PET-MAD-S 1.6 (machine-learned potential) run on zinc-blende InSb (F-43m), +0.5% uniaxial strain along [111] finished: average volume per atom = 35 Å^3/atom [experimental value: unstrained InSb (F-43m): volume 33.98 Å³/atom (diffraction)]
PBE+U run on K3PdNiO4 (Cmcm) finished: average volume per atom = 18 Å^3/atom
r²SCAN run on Ga3As2Sb (Cm) finished: average volume per atom = 25 Å^3/atom
GGA-PBEsol run on B2 AuLi finished: average volume per atom = 14 Å^3/atom
r²SCAN run on Nb2W2As3P5 (Cm), -2% uniaxial strain along [010] finished: average volume per atom = 16 Å^3/atom
PBE+D3(BJ) run on PtTiS2Se2 (P2/m, no. 10) finished: average volume per atom = 20 Å^3/atom
LDA run on rutile SnO2 (P42/mnm) finished: average volume per atom = 12 Å^3/atom [experimental value: volume 11.92 Å³/atom (diffraction)]
MACE-MPA-0 (machine-learned potential) run on GeSnO3 (Amm2, no. 38) finished: average volume per atom = 14 Å^3/atom
GGA-PBEsol run on Co3Pd3In2Bi2 (Pmm2) finished: average volume per atom = 18 Å^3/atom
SevenNet-0 (machine-learned potential) run on FeAu2ScO4 (C2/m, no. 12), -0.5% (001) biaxial strain finished: average volume per atom = 14 Å^3/atom
MACE-MPA-0 (machine-learned potential) run on FeRuSr2O6 (P4/mmm, no. 123), uniaxially strained by +0.75% along [110] finished: average volume per atom = 13 Å^3/atom
r²SCAN run on Mn (Im-3m, no. 229) (remark: not the ground state) finished: average volume per atom = 11 Å^3/atom [experimental value: Mn (I-43m): volume 12.21 Å³/atom (298 K, diffraction)]